First-principles data

HSE06 hybrid DFT gives hcp Ti (sheared by +6.75% between the [0001] and [11-20] axes) (remark: doubtful: the average over energy may be far from the value at the Fermi level itself, and can even change the other way) a DOS within ~0.2 eV of EF of 0.573 states/eV per atom.
r2SCAN meta-GGA gives GaSb in No. 205 an atomic volume of 27 A^3/atom.
TASK predicts that Ga2ZnGeO6 in No. 146 (same cell size and shape as ZnIn2GeO6) has a calculated minimum vertical band gap of 3.094 eV.
PET-OMat-S (machine-learned potential) predicts that PtV3TiZr in No. 160 (remark: without LO-TO splitting) has an ω_max(Γ) of 340 cm^-1.
r2SCAN meta-GGA gives Pt3Co3Fe in No. 8 a net spin moment of 1.4 μ_B/atom.
DFT-LDA gives SnHf3 in No. 221 a DOS within ~0.2 eV of EF of 0.983 states/eV per atom and an average Fermi velocity of 3.046 10⁵ m/s.
SG4 predicts that NiPtCuAl3 in Pmm2 (at 7.5 GPa) has an atomic volume of 15 A^3/atom.
DFT (PBEsol) gives Al5CoGd in No. 123 a compression modulus of 98 GPa.
PET-OMat-S (machine-learned potential) gives AgScSe2 in No. 164 ((10-10) in-plane biaxial strain of +0.75%) an atomic volume of 22 A^3/atom.
r2SCAN meta-GGA predicts that PbInAlMgO6 in No. 146 has an atomic volume of 11 A^3/atom.
PBE0@PBE predicts that HfZr3Se8 in P-4m2 has a calculated bandgap energy of 1.9 eV.
PET-MAD-S 1.6 (machine-learned potential) gives In7P2AsSb4 in R3m (remark: without LO-TO splitting) an ω_max(Γ) of 315 cm^-1.
DFT (PBEsol) predicts that Zr2La2O7 in No. 227 has an atomic volume of 14 A^3/atom. In experiments on it, the volume is 14.26 Å³/atom (diffraction).
HSE06 hybrid DFT gives Zr4CoN5 in No. 87 (in the ferromagnetic phase) a DOS within ~0.4 eV of EF of 0.165 states/eV per atom, a degree of spin polarisation around EF of 8.76 % and a maximum atom-resolved spin moment of 2.151 μB.
mBJ gives Mg2SrP2O8 in No. 148 a calculated bandgap energy of 7.9 eV.
PBEsol+DMFT predicts that Ca2RuSbO6 in C2/m (on the lattice of Ca2RuBiO6) has a highest long-lived on-site d-electron moment in the paramagnetic (PM) phase of 0.961 μB and a maximum instantaneous local moment of a d shell of 1.395 μB.
r2SCAN0 predicts that GaIn2Se2S in No. 156 has a calculated minimum vertical band gap of 2.183 eV.
GW (G0W0 from r2SCAN) predicts that ZnMg2Se2Te in No. 119 (sheared by +2.25% between the [100] and [001] axes) has a calculated minimum vertical band gap of 3.199 eV.
TM predicts that Cs2TlCl5 in I4mm has an atomic volume of 35 A^3/atom. When Cs2TlCl5 (Pnma) is measured, the volume is 32.49 Å³/atom (diffraction).
HSE06 hybrid DFT gives AlLuB2O6 in No. 148 ((0001) in-plane biaxial strain of +2.4%) a cell length a of 4.789 Å, a lattice constant c of 14.80 Å, a density of 5.414 g/cm³, a mean nearest-neighbor separation of 1.531 Å, a distance from boron to the closest atom in its first coordination shell of 1.384 Å and a maximum first-shell B–neighbour separation r_max of 1.384 Å.
MACE-MPA-0 (machine-learned potential) predicts that AlFeBi2O6 in No. 123 has a min. optical phonon freq. at Γ (imag. as negative) of -256.1 cm^-1.
PET-OMat-S (machine-learned potential) gives VZnCu2S4 in No. 121 a Voigt–Reuss–Hill shear modulus of 23.12 GPa, a Young's modulus E in the Hill approximation of 63.05 GPa, an isotropic Poisson ratio (VRH) of 0.364, a vL (polycrystal) of 5.127 km/s, a transverse sound velocity vt of the polycrystalline aggregate of 2.373 km/s and a θD from elastic constants of 299.3 K.
HSE06 hybrid DFT predicts that Pd6AlSb in Amm2 has a DOS within ~0.4 eV of EF of 0.267 states/eV per atom.
PET-OMAD-S (machine-learned potential) predicts that face-centered cubic Ir ((110) in-plane biaxial strain of +1.5%) has a strain energy of 15.61 meV per atom and an avg. in-plane stress (+ = tension) of 11.19 GPa.
HSE06 hybrid DFT gives Ag3NiCo3Ru in No. 1 (P1 ordering, 53% unlike pairs) a net spin moment of 0.8 μ_B/atom.
N12 gives TlHF2 in R-3m a compression modulus of 22 GPa.
MACE-MPA-0 (machine-learned potential) predicts that ZnPbOTe in No. 186 has a min. optical phonon freq. at Γ (imag. as negative) of 21.49 cm^-1.
PET-OMAD-S (machine-learned potential) gives VTa8 in I4/mmm a compression modulus of 175 GPa.
SCAN+rVV10 gives InGaAl4Se6 in Cm (+2.25% shear strain between [010] and [001]) a calculated minimum vertical band gap of 2.097 eV.
AM05 gives Sn2Cu2Sr3 in No. 71 a DOS within ~0.2 eV of EF of 0.647 states/eV per atom.
HSE06+BSE gives Nb2Ca3O8 in No. 166 a binding energy of the lowest zero-momentum exciton of 0.796 eV, a spectral position of the lowest-energy bright exciton of 5.093 eV and a refractive index n at 589 nm with electron-hole interaction of 1.990.
EAM (force field) predicts that Ni12PtFe3 in No. 123 has an atomic volume of 11 A^3/atom.